Compound & Symmetry & System & Method & Result & experimental value \\
\hline
WTi$_3$O$_8$ & C2/m & - & DFT (r2SCAN) & a 9.319 angstrom; unit-cell edge length b 5.948 angstrom; c-axis lattice parameter 4.654 angstrom; D$_{calc}$ 5.863 g cm⁻³; average nearest-neighbor distance 1.970 angstrom; angle between the a and c axes of the conventional cell 90.82 deg & - \\
zirconium mononitride (ZrN) & P6$_3$/mmc & uniaxially strained by -1.5% along [11$\bar{2}$0] & DFT (LDA) & a 3.145 angstrom; c-axis lattice parameter 5.429 angstrom; D$_{calc}$ 7.588 g cm⁻³; average nearest-neighbor distance 2.253 angstrom; shortest Zr–neighbor distance in the first coordination shell 2.253 angstrom; distance from zirconium to the furthest atom in its first coordination sphere 2.274 angstrom & unstrained ZrN (cubic, Fm-3m): density 7.3 g/cm³ (293 K) \\
WPO5 & Pnma & -0.5% biaxial strain in the (001) plane & DFT-PBEsol & a 11.17 angstrom; unit-cell edge length b 5.297 angstrom; c-axis lattice parameter 6.683 angstrom; D$_{calc}$ 4.952 g cm⁻³; average nearest-neighbor distance 1.623 angstrom; shortest W–neighbor distance in the first coordination shell 1.857 angstrom & WPO5 (Pnma): a = 11.188, b = 5.228, c = 6.558 Å (single crystal, single-crystal X-ray diffraction at room temperature, on the paper's own axes) \\
KNaNiF$_4$ & I4mm & uniaxially strained by +1% along [110] & DFT-PBEsol & a 3.971 angstrom; c-axis lattice parameter 12.33 angstrom; D$_{calc}$ 3.363 g cm⁻³; average nearest-neighbor distance 2.105 angstrom; shortest Na–neighbor distance in the first coordination shell 2.390 angstrom; distance from sodium to the furthest atom in its first coordination sphere 2.836 angstrom & - \\
Ag5Ge2 & R-3m & - & DFT-PBEsol & a 4.462 angstrom; c-axis lattice parameter 21.70 angstrom; D$_{calc}$ 9.116 g cm⁻³; average nearest-neighbor distance 2.659 angstrom; shortest Ag–neighbor distance in the first coordination shell 2.619 angstrom; distance from silver to the furthest atom in its first coordination sphere 3.435 angstrom & - \\
C49 zirconium disilicide & - & ε$_{biax}$ = +3.6% in the (001) plane & DFT-PBE & a 3.838 angstrom; unit-cell edge length b 15.33 angstrom; c-axis lattice parameter 3.608 angstrom; D$_{calc}$ 4.611 g cm⁻³; average nearest-neighbor distance 2.605 angstrom; shortest Zr–neighbor distance in the first coordination shell 2.762 angstrom & ZrSi2 (Cmcm): a = 3.706, b = 14.735, c = 3.672 Å (diffraction, on the paper's own axes); unstrained ZrSi2 (orthorhombic, Cmcm): density 4.86 g/cm³ \\
YAlO3 & Imma & +2% biaxial strain in the (001) plane & DFT-PBEsol & a 5.301 angstrom; unit-cell edge length b 7.563 angstrom; c-axis lattice parameter 5.182 angstrom; D$_{calc}$ 5.240 g cm⁻³; average nearest-neighbor distance 1.969 angstrom; shortest Al–neighbor distance in the first coordination shell 1.895 angstrom & unstrained YAlO3 (GdFeO3 type, Pnma): density 5.36 g/cm³ \\
AsTaTe$_4$ & Cmmm & - & DFT-PBE & a 9.641 angstrom; unit-cell edge length b 9.784 angstrom; c-axis lattice parameter 3.975 angstrom; D$_{calc}$ 6.787 g cm⁻³; average nearest-neighbor distance 2.789 angstrom; shortest As–neighbor distance in the first coordination shell 2.850 angstrom & - \\